DFT results

Task: estimate the DFT (r2SCAN) result for the alpha-PbO2-type SnO₂(0 0 1) surface (thickness t = 10.6 Å).
Answer: E_vac − E_CBM 6.74 eV
As measured, SnO2 (phase not stated) has an electron affinity of 4.3 eV (conduction band minimum relative to vacuum).

Q: What does DFT-PBE give for the Sn₂S₃Te(1 1 0) surface [#44] (thickness t = 10.9 Å)?
A: The E_vac − E_CBM is 5.37 eV.

Q: What does DFT-PBE give for a 2D form of rhombohedral WS₂ (2-layer) (remark: doubtful)?
A: The E_vac − E_CBM is 3.66 eV.

Q: What does DFT-PBE give for the GaScY₂N₄(112̄0) surface [#160] (thickness t = 8.2 Å)?
A: The E_vac − E_CBM is 2.44 eV.

Task: estimate the LAK result for the RbAsF₆(112̄0) surface [#148] (thickness t = 7.6 Å).
Answer: E_vac − E_CBM 3.25 eV

Task: estimate the PBE0@PBE result for the AlInO₃(101̄0) surface [#194] (thickness t = 8.5 Å).
Answer: E_vac − E_CBM 3.62 eV

Q: What does DFT-PBEsol give for a sheet of Pt2Se3Te (remark: doubtful)?
A: The E_vac − E_CBM is 4.94 eV.

Task: estimate the HSE06@PBE result for the (0001) face of quartz (SiO₂) [#152] (thickness t = 9.1 Å).
Answer: E_vac − E_CBM 4.12 eV
Experiment gives SiO2 (amorphous) an electron affinity of 0.9 eV (298 K).

Task: estimate the MS2 result for the Pb₂SSe(112̄0) surface [#166] (thickness t = 8.6 Å).
Answer: E_vac − E_CBM 3.34 eV

Task: estimate the DFT-PBEsol result for the AlScAs₂(112̄0) surface [#166] (thickness t = 7.6 Å).
Answer: E_vac − E_CBM 4.20 eV

Task: estimate the HSE06@PBE result for a 2D form of As₄S₃Se₃ [#8] (2-layer) (remark: doubtful).
Answer: E_vac − E_CBM 4.19 eV

Q: What does DFT (LDA) give for the (010) surface of Si2P2O [Cmc21] (12.7 Å film)?
A: The E_vac − E_CBM is 4.22 eV.

Task: estimate the DFT (r2SCAN) result for the CuPt-ordered GaAlAs₂(112̄0) surface (thickness t = 10.0 Å).
Answer: E_vac − E_CBM 4.36 eV

Q: What does DFT (r2SCAN) give for the AlGaP₂(112̄0) surface [#156] (thickness t = 9.6 Å)?
A: The E_vac − E_CBM is 3.83 eV.

Q: What does DFT (LDA) give for the ZnHg₂SeTe₂(1 0 0) surface [#119] (thickness t = 9.0 Å)?
A: The E_vac − E_CBM is 4.53 eV.

Q: What does PBE+D3(BJ) give for a sheet of Sn3GeSe8 [P2/m] (2 layers)?
A: The E_vac − E_CBM is 5.50 eV.

Task: estimate the PBE+D3(BJ) result for a sheet of BiSbTe3 [P2/m] (2 layers).
Answer: E_vac − E_CBM 4.32 eV

Q: What does vdW-DF-C09 give for a sheet of 3R-MoSe2 [R3m] (3 layers) (remark: doubtful)?
A: The E_vac − E_CBM is 4.27 eV.

Q: What does DFT (r2SCAN) give for the SnS₂(1 1 0) surface [#122] (thickness t = 11.7 Å)?
A: The E_vac − E_CBM is 4.83 eV.
Experimentally, SnS2 (P-3m1) has an electron affinity of 4.2 eV.

Task: estimate the DFT (LDA) result for a 2D form of SnGeSe₂ [#26] (4-layer) (remark: doubtful).
Answer: E_vac − E_CBM 4.75 eV

Q: What does DFT (LDA) give for the ScH₂Cl(112̄0) surface [#191] (thickness t = 7.1 Å)?
A: The E_vac − E_CBM is 4.64 eV.

Q: What does HSE06@PBE give for the HfSiC₂(112̄0) surface [#160] (thickness t = 9.9 Å)?
A: The E_vac − E_CBM is 2.63 eV.

Task: estimate the DFT (LDA) result for the (110) surface of Mg3ZnO4 [P4/mmm] (10.6 Å film).
Answer: E_vac − E_CBM 2.67 eV

Q: What does vdW-DF-cx give for a sheet of rucklidgeite (PbBi2Te4) [R-3m] (1 layer)?
A: The E_vac − E_CBM is 4.48 eV.

Q: What does HSE06@PBE give for the ZrO₂(1 0 0) surface [#137] (thickness t = 10.8 Å)?
A: The E_vac − E_CBM is 1.61 eV.
Measurements on ZrO2 (phase not stated) find an electron affinity of 2.5 eV.

Task: estimate the revPBE+D3(BJ) result for a 2D form of InSe [#160] (2-layer).
Answer: E_vac − E_CBM 4.41 eV
Experiment gives InSe (layered, R3m) an electron affinity of 4.45 eV (few layers).

Task: estimate the hybrid DFT (HSE06) result for the (001) surface of TiGe2O6 [C2] (5.9 Å film).
Answer: E_vac − E_CBM 4.52 eV

Q: What does DFT-PBEsol give for the ZrGeO₄(1 0 0) surface [#65] (thickness t = 6.5 Å)?
A: The E_vac − E_CBM is 6.23 eV.

Q: What does revPBE+D3(BJ) give for a 2D form of In₄Se₃S (remark: doubtful)?
A: The E_vac − E_CBM is 4.01 eV.

Q: What does DFT-PBE give for the (100) surface of In2GaP3 [I-4m2] (4.1 Å film)?
A: The E_vac − E_CBM is 3.87 eV.

Task: estimate the hybrid DFT (HSE06) result for a 2D form of W₂Se₃S [#8] (2-layer) (remark: doubtful).
Answer: E_vac − E_CBM 3.91 eV

Task: estimate the HSE06@PBE result for the Cd₄BeSe₂Te₃(0 1 0) surface [#8] (thickness t = 4.3 Å).
Answer: E_vac − E_CBM 3.25 eV